Calculated properties

Si₃GeSn₂ (P3m1, No. 156), (0001) in-plane biaxial strain of -1% by vdW-DF-cx => density of states within about 0.4 eV of the Fermi energy 0.168 states/eV per atom
CaMgSb (I4/mmm), -2% uniaxial strain along [001] by r2SCAN => mean transverse strain ε_trans 0.289 %
wurtzite indium antimonide, at p = 1 GPa by WC => average volume per atom 34.2 Å³/atom [expt.: InSb (F-43m) at ambient pressure: volume 33.85 Å³/atom (diffraction)]
C4H5BrClN3 (P-1), at 1 GPa by HISS (remark: doubtful) => hole effective mass (harmonic mean over directions) 1.343 m_e
zinc metasilicate (Cmcm, No. 63) by PBEsol => E_form -2.10 eV atom⁻¹ [expt.: ZnSiO3 (orthorhombic, Pbca): formation enthalpy -1232 kJ/mol]
In2GaSb3 (C2/c) by r2SCAN => D_calc 6.887 g/cm³, mean NN distance 2.919 angstrom, cell angle beta (conventional cell) 109.0 °
CsKGe₂Sb₂ (P3m1, No. 156) by r2SCAN => average volume per atom 34.3 Å³/atom
lanthanum cadmium germanide La₂Cd₂Ge (Cmcm, No. 63), ε_[100] = +0.75%, uniaxial by r2SCAN => longest Cd–neighbour distance in the first coordination sphere 2.774 angstrom
tin oxide Sn₄O₅ (C2/m, No. 12) by WC (remark: doubtful: it includes the strain energy of another functional's geometry) => E_form -1.31 eV atom⁻¹
barium tin oxide Ba₆SnO₈ (Fm-3m, No. 225) by HSE06 => D_calc 5.728 g/cm³, mean NN distance 2.438 angstrom, a-axis lattice constant 10.75 angstrom, mean distance between the tin site and the 6 closest atoms 2.153 angstrom
VHfCN (R3m, No. 160) by LDA => density of states within about 0.2 eV of the Fermi energy 0.459 states/eV per atom, mean Fermi velocity ⟨v_F⟩ 3.948 10⁵ m/s
intermetallic MgSc₅Ni₃Au₃ (Imm2, No. 44) by HSE12s => density of states within about 0.4 eV of the Fermi energy 0.496 states/eV per atom
intermetallic Pd₅ZnAl₂ (Cmmm, No. 65) by r2SCAN => reflectivity at 589 nm 60.95 %, n at 589 nm 2.790, k (589 nm) 3.770, n at 193 nm 1.512, k (193 nm) 1.555
cadmium zinc selenide Cd₄ZnSe₅ (I-4, No. 82) by r2SCAN => E_form -0.77 eV atom⁻¹
gallium aluminum phosphide Ga₂AlP₃ (Cm, No. 8), at p = 2 GPa by PBEsol => theoretical minimum direct band gap 1.505 eV
Mn2PtNi6 (C2/m) by LDA (VWN) => density of states within about 0.2 eV of the Fermi energy 1.555 states/eV per atom, spin polarization around the Fermi energy -9.59 %, max. atomic spin moment m_s 3.086 μ_B